First-principles data

Calculations on B₃N₂As (I4̄m2, #119) with PBEsol yield an orientationally averaged effective hole mass (harmonic average) of 0.399 mₑ, a Hill shear modulus of 221.1 GPa, a VRH Young's modulus of 515.1 GPa, a C11 of 561.6 GPa and a C12 of 62.13 GPa.
With rSCAN, we obtain for lithium phosphide (Li₃P) (Fm3̄m, #225) an orientationally averaged effective hole mass (harmonic average) of 0.427 mₑ.
Calculations on PbZnS2 (P-4m2) (on the lattice of CdZnS2) with r2SCAN yield an orientationally averaged effective hole mass (harmonic average) of 0.423 mₑ.
With PBEsol, we obtain for B1 lithium chloride (under 2 GPa) an orientationally averaged effective hole mass (harmonic average) of 1.225 mₑ.
Calculations on Al3PAs2 (P3m1) (+1% biaxial strain in the (10-10) plane) with LDA yield an orientationally averaged effective hole mass (harmonic average) of 0.267 mₑ.
With PBE, we obtain for rock-salt sodium chloride (Fm3̄m, #225) (under 6 GPa) an orientationally averaged effective hole mass (harmonic average) of 1.147 mₑ.
Calculations on O3-type sodium cobalt oxide ((0001) in-plane biaxial strain of +1%) with r2SCAN (remark: doubtful) yield an orientationally averaged effective hole mass (harmonic average) of 4.172 mₑ.
Calculations on the scandium indium nitride Sc₂InN₃ (I4/mmm, #139) ((001) in-plane biaxial strain of +1.5%) with r2SCAN+rVV10 (remark: doubtful) yield an orientationally averaged effective hole mass (harmonic average) of 0.402 mₑ.
With PBEsol, we obtain for delafossite CuAlO2 (R-3m) (-0.75% uniaxial strain along [11-20]) (remark: doubtful) an orientationally averaged effective hole mass (harmonic average) of 2.028 mₑ. In experiments on unstrained CuAlO2 (delafossite 3R, R-3m), the hole mass is 0.9 m_e (single crystal, in the basal plane, 300 K, ARPES).
Calculations on LaYO3 (P3m1) (at 3 GPa) with WC (remark: doubtful) yield an orientationally averaged effective hole mass (harmonic average) of 1.129 mₑ.
With mBJ, we obtain for SnOS (P2₁3, #198) an orientationally averaged effective hole mass (harmonic average) of 1.403 mₑ.
Calculations on the calcium magnesium antimonide CaMg₂Sb₂ (P3̄m1, #164) ((0001) in-plane biaxial strain of -0.5%) with PBEsol yield an orientationally averaged effective hole mass (harmonic average) of 0.210 mₑ, an E(ε) − E(0) of 0.446 meV/atom and an avg. in-plane stress (+ = tension) of -0.495 GPa.